{"compound": "TiSiC2", "space_group": "R3m", "system": "-0.75% biaxial strain in the (0001) plane", "method": "r2SCAN", "theoretical direct band gap [eV]": 1.635}
{"compound": "MgGeN2 (magnesium germanium nitride)", "space_group": "R3m, #160", "method": "HSE06@PBE", "theoretical direct band gap [eV]": 1.451, "expt.": "MgGeN2 (Pna21): band gap 4.28 eV (film, optical transmittance)"}
{"compound": "2H-tin disulfide", "space_group": "P-3m1, #164", "system": "-1.5% biaxial strain parallel to (0001)", "method": "PBE+D3(BJ)", "theoretical direct band gap [eV]": 1.871, "expt.": "unstrained SnS2 (P-3m1): smallest direct gap 2.88 eV (optical measurement)"}
{"compound": "TiGeO4", "space_group": "Cmmm", "method": "r2SCAN", "theoretical direct band gap [eV]": 1.753}
{"compound": "O3-NaScO2", "system": "under 2 GPa", "method": "HSEsol", "theoretical direct band gap [eV]": 6.562}
{"compound": "cristobalite-type boron arsenate", "method": "AM05", "theoretical direct band gap [eV]": 4.961}
{"compound": "ordered Ge0.75Si0.25", "space_group": "P-4m2, #115", "system": "+1.5% [001] uniaxial strain", "method": "PBE", "remark": "doubtful: the gap is so narrow that the bands may be crossed or inverted", "theoretical direct band gap [eV]": 0.298}
{"compound": "LiI", "space_group": "Fm-3m", "system": "+1.5% biaxial strain in the (001) plane", "method": "HSE06@PBE", "theoretical direct band gap [eV]": 5.331, "expt.": "unstrained LiI (rock salt, Fm-3m): band gap 6.1 eV (mostly low-temperature values)"}
{"compound": "Li3As (lithium arsenide)", "space_group": "Fm-3m, #225", "method": "HSE06@PBE", "theoretical direct band gap [eV]": 3.297}
{"compound": "ordered Sn0.5Ge0.25Si0.25", "space_group": "P-4m2, #115", "method": "r2SCAN", "theoretical direct band gap [eV]": 0.280}
{"compound": "AlB2N3", "space_group": "I-4m2, #119", "system": "-0.5% biaxial strain parallel to (100)", "method": "HSE06@PBE", "theoretical direct band gap [eV]": 4.953}
{"compound": "hexagonal lanthanum oxysulfide", "space_group": "P-3m1, #164", "method": "PBEsol", "theoretical direct band gap [eV]": 3.170}